DFT results

## AlZnSrBa [R3m]
HSE06 results
electronic density of states near the Fermi level (within about 0.2 eV): 0.951 states/eV per atom
average electron speed at the Fermi level: 2.643 10⁵ m/s

## InScSb2Te6 [R3m]
optB86b-vdW results
electronic density of states near the Fermi level (within about 0.2 eV): 0.224 states/eV per atom

## WMo5 [P-3m1]
PBEsol results
electronic density of states near the Fermi level (within about 0.2 eV): 0.597 states/eV per atom
directionally averaged bare plasma frequency: 8.386 eV
intraband plasma energy for polarisation parallel to the basal plane: 8.382 eV
intraband plasma frequency ω_p (E ∥ c): 8.393 eV
orientation-averaged ρλ product: 6.313 10⁻¹⁶ Ω m²
resistivity–mean free path product in the basal plane: 6.338 10⁻¹⁶ Ω m²

## Sn2Ge3 [Imma]
PBEsol results
remark: metallic, and in good metals electrons carry most of the heat; the lattice part leaves out scattering by electrons, so may be too high
softest optical mode frequency at q = 0 (negative if unstable): 37.36 cm^-1
lattice thermal conductivity (κ_xx + κ_yy + κ_zz)/3 at 300 K: 14.98 W/(m·K)
mean κ_lat of the monoisotopic crystal at T = 300 K: 15.85 W/(m·K)

## Al2GaIn2Sb5 [I-4m2]
SevenNet-l3i5 (machine-learned potential) results
Hill-averaged shear modulus G_H: 15.08 GPa
Hill-averaged Young's modulus: 39.89 GPa
C11: 62.18 GPa
C12: 22.28 GPa
C13: 29.31 GPa
C33: 51.12 GPa

## Ba4Te3S [Pm-3m]
GW (G₀W₀@HSE06) results
calculated smallest direct gap: 3.075 eV

## AgAlCl3Br [P1], on the lattice of AgGaCl3Br
mTASK results
calculated band gap: 5.9 eV

## AgCuB2S2Se2 [C2]
PET-OMat-S (machine-learned potential) results
E_form: -0.2 eV per atom

## RbK3Ge2As4 [Cm], -1% uniaxial deformation along [100]
r2SCAN results
remark: doubtful
static k value: 11

## HfO2 (hafnium oxide) [P42/nmc], [001]–[110] shear strain: +3.6%
HSE06 results
softest optical mode frequency at q = 0 (negative if unstable): 85.01 cm^-1

## KHSe [I4mm]
rev-vdW-DF2 results
E_form: -0.7 eV per atom
observed: KHSe (R-3m): formation enthalpy -35.9 kcal/mol (298 K)

## Bi3S3O2 [I4/mmm], -3% uniaxial deformation along [100]
rVV10 results
V/N: 21 Å³ per atom
observed: unstrained Bi3S3O2 (I4/mmm): volume 20.31 Å³/atom (diffraction)

## TaNbV3 [Cm]
HSE12s results
electronic density of states near the Fermi level (within about 0.2 eV): 0.996 states/eV per atom

## Al2In3P2Sb3 [R3m]
r2SCAN+SOC results
E_form: -0.3 eV per atom

## HfS3 (hafnium trisulfide) [P21/m]
HSE06+D3 results
calculated band gap: 1.9 eV
observed: band gap 1.95 eV

## MnSi2 (manganese disilicide) [P6222]
r2SCAN results
remark: without LO-TO splitting
highest optical phonon frequency at Γ: 477 cm^-1

## B1 indium monoselenide, +0.75% biaxial strain parallel to (001)
HSE06 results
softest optical mode frequency at q = 0 (negative if unstable): 76.61 cm^-1

## rock-salt VC [Fm-3m]
r2SCAN results
lattice parameter along the a axis: 4.145 angstrom
ρ_calc: 5.873 g cm⁻³
mean nearest-neighbour distance: 2.072 angstrom
mean V–neighbor distance (6 nearest neighbors): 2.072 angstrom
observed: a = 4.165 Å (B1), density 5.649 g/cm³ (cubic)

## YAuInAl4 [P4/mmm]
SevenNet-l3i5 (machine-learned potential) results
remark: without LO-TO splitting
highest optical phonon frequency at Γ: 300 cm^-1

## Zn3AuRh2 [Cmmm]
SevenNet-l3i5 (machine-learned potential) results
Hill-averaged shear modulus G_H: 33.40 GPa
Hill-averaged Young's modulus: 93.38 GPa
Poisson's ratio (Hill): 0.398
longitudinal sound speed in the polycrystalline material: 4.173 km/s
polycrystalline transverse sound velocity: 1.717 km/s
elastic-constant Debye temperature T_D: 236.6 K

## TaCaBa2O6 [C2/m]
OFR2 results
E_form: -2.9 eV per atom

## ScTaP [P4/nmm]
MS-PBEl results
E_form: -0.9 eV per atom

## PbSi3Ge4 [Pm]
PBEsol results
V/N: 23 Å³ per atom

## PtNi3Se6 [R3]
PBEsol results
V/N: 18 Å³ per atom

## BeMg3Te4 [I-42m]
TASK results
hole effective mass (harmonic mean over directions): 0.489 mₑ

## Ti4GeSi7 [P4mm], at the lattice parameters of W4GeSi7
LDA results
electronic density of states near the Fermi level (within about 0.4 eV): 0.888 states/eV per atom

## Cu3Hg2S5 [R3m]
r2SCAN results
softest optical mode frequency at q = 0 (negative if unstable): 21.60 cm^-1

## zircon-type bismuth vanadate
HSE06 results
remark: doubtful: it includes the strain energy of another functional's geometry
E_form: -2.0 eV per atom

## Au3V [P4/nmm]
MS0 results
remark: doubtful: it relaxed to a cell whose proportions differ from the given one's by over 8%
electronic density of states near the Fermi level (within about 0.2 eV): 0.817 states/eV per atom

## Bi4As2Se3O [Cm]
MACE-MPA-0 (machine-learned potential) results
E_form: -0.4 eV per atom

## Mg3ZnO4 [R-3m]
r2SCAN results
V/N: 9 Å³ per atom

## CTe2 (carbon ditelluride) [Pa-3]
rSCAN results
remark: doubtful: it includes the strain energy of another functional's geometry
E_form: 1.1 eV per atom